| compound | symmetry | case | functional | remark | result | experimental value |
|---|---|---|---|---|---|---|
| tetragonal magnesium cadmium sulfide MgCd₄S₅ | #119 | - | BEEF-vdW | - | cell volume per atom 25.9 Å³/atom | - |
| tetragonal Ni-Pd-In compound NiPdIn₄ | #123 | - | LDA | - | formation energy per atom -0.31 eV/atom | - |
| rhombohedral indium gallium aluminum phosphide InGa₅AlP₇ | #160 | - | TASK | - | reciprocal of the direction-averaged inverse hole effective mass 0.385 mₑ | - |
| tetragonal TaGeP | #129 | - | N12 | - | DOS within ~0.2 eV of E_F 0.216 states/eV per atom | - |
| tetragonal Mo-Al-Rh compound Mo₂AlRh | #123 | - | HSE06 | - | DOS within ~0.2 eV of E_F 0.492 states/eV per atom; average v_F 4.004 10⁵ m/s | - |
| trigonal HfSSe | #156 | - | r2SCAN+D3(BJ) | - | cell volume per atom 23.8 Å³/atom | - |
| tetragonal barium nickel phosphide BaNi₂P₂ | #139 | +2.4% biaxial strain in the (001) plane | CHGNet 0.3.0 (machine-learned potential) | - | ΔE vs. the undeformed cell 3.664 meV atom⁻¹; mean biaxial stress (tension positive) 1.603 GPa | - |
| trigonal V₄Te₇Se | #156 | - | HSEsol | - | calculated electronic band gap 0.00 eV | - |
| full-Heusler MnCo₂Al | - | - | HSE06 | - | calculated electronic band gap 0.00 eV | - |
| GaN | R3m | at 2.5 GPa | CAM-B3LYP | - | calculated electronic band gap 6.25 eV | GaN (2H, P63mc) at ambient pressure: band gap = 3.4 eV |
| ZrNi5 | Cmmm | - | EAM (force field) | without LO-TO splitting | highest optical phonon frequency at Γ 315 cm-1 | - |
| monoclinic Ca₆S₅Te | #12 | - | HSE06 | - | mass density 2.966 g cm⁻³; mean nearest-neighbour (NN) spacing 2.825 Å; lattice constant a 7.135 Å; b lattice parameter 12.35 Å; unit cell dimension c 7.122 Å; conventional-cell β 109.5 ° | - |
| tetragonal rubidium manganese iodide Rb₂MnI₄ | #139 | -1.5% biaxial strain in the (001) plane | r2SCAN | - | highest Gamma-point phonon wavenumber of the calculated cell 161.7 cm-1; maximum site-projected spin moment 4.552 μB; ΔE vs. the undeformed cell 1.690 meV atom⁻¹; mean biaxial stress (tension positive) -0.433 GPa | - |
| orthorhombic Ti₃Mo₂WGe₂Si | #38 | - | MACE-MPA-0 (machine-learned potential) | - | shear modulus (VRH average) 88.53 GPa; Hill-averaged Young's modulus 230.0 GPa; highest Gamma-point phonon wavenumber of the calculated cell 478.1 cm-1; ΔE_mix vs. P6̄2m Ti₃Mo₃Ge₂Si and P6̄2m Ti₃W₃Ge₂Si -1.024 meV atom⁻¹; Poisson's ratio (Hill) 0.299; polycrystalline P-wave velocity 6.133 km/s | - |
| tetragonal lithium cadmium gallium sulfide LiCd₂GaS₄ | #121 | - | LDA | - | Debye temperature derived from elastic moduli 261.4 K | - |
| LiLu2RuO6 | P21/c | - | PBEsol | - | lowest zone-centre optic mode frequency (negative when imaginary) 57.15 cm-1 | - |
| tetragonal Ag₂CdSiSe₄ | #121 | +1% uniaxial strain along [001], other dimensions held | r2SCAN | - | calculated direct band gap 0.854 eV | - |
| Hf2Nb2Zn | I4/mmm | - | OFR2 | - | cell volume per atom 18.4 Å³/atom | - |
| monoclinic Au₂HfCl₂Br₄ | #12 | - | PBEsol | - | calculated direct band gap 1.538 eV | - |
| tetragonal magnesium zinc oxide Mg₃Zn₂O₅ | #139 | at 6 GPa | rigid-ion Morse (force field) | - | cell volume per atom 9.0 Å³/atom | - |
| tetragonal Al₂B₃N₅ | #119 | -2% biaxial strain in the (100) plane | HSE06 | - | unit cell dimension c 19.64 Å; mass density 3.587 g cm⁻³; mean nearest-neighbour (NN) spacing 1.651 Å; shortest center-to-vertex distance in the Al coordination polyhedron 1.789 Å; largest Al–ligand distance in the first coordination shell 1.810 Å; strain along the (100) plane normal 0.713 % | - |
| monoclinic AgTeO₃ | #11 | - | r2SCAN | - | formation energy per atom -0.80 eV/atom | - |
| rhombohedral Mg₂Pb₃S₄Se | #160 | - | HSE06 | - | mass density 4.824 g cm⁻³; mean nearest-neighbour (NN) spacing 2.617 Å; lattice constant a 4.106 Å; unit cell dimension c 62.07 Å; avg. NN distance at the Pb site (4 neighbors) 2.901 Å | - |
| monoclinic titanium tungsten niobium carbide TiW₂NbC₂ | #6 | - | r2SCAN+rVV10 | - | DOS within ~0.2 eV of E_F 0.360 states/eV per atom | - |
| rhombohedral scandium cadmium indium oxide ScCdInO₄ | #160 | - | PBEsol | - | K_0 147 GPa | - |
| monoclinic Zn-Al compound Zn₂Al | #12 | - | r2SCAN | - | avg. NN distance at the Zn site (12 neighbors) 2.764 Å | - |
| triclinic K₄H₄TeS₃ | #1 | - | r2SCAN | - | ε_∞ (isotropic average) 3.436; n_avg (long-wavelength limit, mean over directions) 1.854 | - |
| tetragonal AgCuNiSnTe₄ | #82 | - | r2SCAN | - | cell volume per atom 28.5 Å³/atom | - |
| monoclinic InSbS₃ | #12 | +1% biaxial strain in the (100) plane | v2-sregTM | - | calculated direct band gap 1.321 eV | - |
| tetragonal lithium niobium oxide Li₃NbO₄ | #139 | - | vdW-DF2 | - | cell volume per atom 9.7 Å³/atom | Li3NbO4 (C2/m): volume = 9.48 Å³/atom (300 K, diffraction) |
| YLuCu2Te4 | P2/m | - | HSE06 | - | electron band mass 0.33 mₑ | - |
| tetragonal Zr-Pd-Cu-In compound Zr₂PdCu₃In₂ | #115 | - | PBEsol | - | elastic tensor component C33 172.3 GPa; elastic tensor component C44 82.29 GPa; Poisson's ratio (Hill) 0.342; polycrystalline P-wave velocity 4.779 km/s; transverse acoustic velocity v_T in polycrystalline form 2.345 km/s; Debye temperature derived from elastic moduli 308.9 K | - |